Calculated properties

Experimentally, LiO (P63/mmc) has a volume of 8.47 Å³/atom (diffraction). Within r2SCAN, LiO (space group Pnma) is found to have a volume per atom of 8.0 A^3/atom.
Within PBEsol, Cd4PbS3Se2 (space group Imm2) is found to have a volume per atom of 27.9 A^3/atom.
Within PBEsol, Na2SiSeO6 (space group R3) (ε_biax = +1.5% in the (11-20) plane) is found to have a volume per atom of 10.9 A^3/atom.
YHfP2 (space group C2/m) was studied in BEEF-vdW, where its volume per atom equals 20.0 A^3/atom.
Within HSE06, Sr2TiGeO6 (space group Fm-3m) is found to have a volume per atom of 11.3 A^3/atom.
LuFCl2 (space group C2/c) was studied in r2SCAN, where its volume per atom equals 19.5 A^3/atom.
Within SevenNet-l3i5+D3(BJ) (machine-learned potential), ZnCdAl2Cl8 (space group P1) is found to have a volume per atom of 27.4 A^3/atom.
Within r2SCAN+SOC, LaY3Sb2Se2 (space group Pm) (ε_biax = -1.5% in the (100) plane) is found to have a volume per atom of 27.7 A^3/atom.
CsRb3Au2HCl (space group Pm) was studied in r2SCAN, where its volume per atom equals 38.5 A^3/atom.
Within PET-OMat-S (machine-learned potential), Ca2VNi2 (space group C2/m) is found to have a volume per atom of 19.8 A^3/atom.
Within r2SCAN, MgZn5 (space group P-62m) (remark: doubtful) is found to have a volume per atom of 15.9 A^3/atom.
K2MgI4 (space group I4/mmm) was studied in BLYP, where its volume per atom equals 46.5 A^3/atom.
Measurements on unstrained Se (P3221) find a volume of 27.10 Å³/atom (diffraction). Within r2SCAN+D3(BJ), trigonal Se (ε_biax = -1% in the (10-10) plane) is found to have a volume per atom of 26.9 A^3/atom.
In experiments on unstrained CdTe (F-43m), the volume is 34.01 Å³/atom (diffraction). wurtzite CdTe (space group P63mc) (+0.75% biaxial strain in the (11-20) plane) was studied in MS1, where its volume per atom equals 35.4 A^3/atom.
Experimentally, SiO2 (P3221) has a volume of 12.54 Å³/atom (diffraction). β-cristobalite SiO2 (space group I-42d) was studied in r2SCAN, where its volume per atom equals 15.0 A^3/atom.
Within PBEsol, Cd3Mn3S2Se4 (space group P-3m1) (remark: not the ground state) is found to have a volume per atom of 19.5 A^3/atom.
Within r2SCAN+D3(BJ)-ATM, Zn4Sn3GeN8 (space group P1) (at 15 GPa) is found to have a volume per atom of 11.9 A^3/atom.
Within PBEsol, Ti4FeS4 (space group I4/m) is found to have a volume per atom of 15.1 A^3/atom.
MnNi3S4 (space group P-43m) (ε_biax = -0.75% in the (110) plane) was studied in PBEsol, where its volume per atom equals 16.1 A^3/atom.
Within r2SCAN, Sr2NiAl (space group R3m) is found to have a volume per atom of 32.6 A^3/atom.
LiCuSe (space group P-6m2) was studied in SevenNet-l3i5 (machine-learned potential), where its volume per atom equals 17.9 A^3/atom.
Within MACE-MPA-0 (machine-learned potential), MgAlIn2 (space group I-4m2) (ε_biax = -1.5% in the (001) plane) is found to have a volume per atom of 22.6 A^3/atom.
IrCu3 (space group Pm-3m) was studied in SCAN+rVV10, where its volume per atom equals 11.8 A^3/atom.
In experiments on unstrained ZnSe (F-43m), the volume is 22.55 Å³/atom (diffraction). sphalerite ZnSe (uniaxially strained by +1.5% along [110]) was studied in Stillinger-Weber (force field), where its volume per atom equals 22.9 A^3/atom.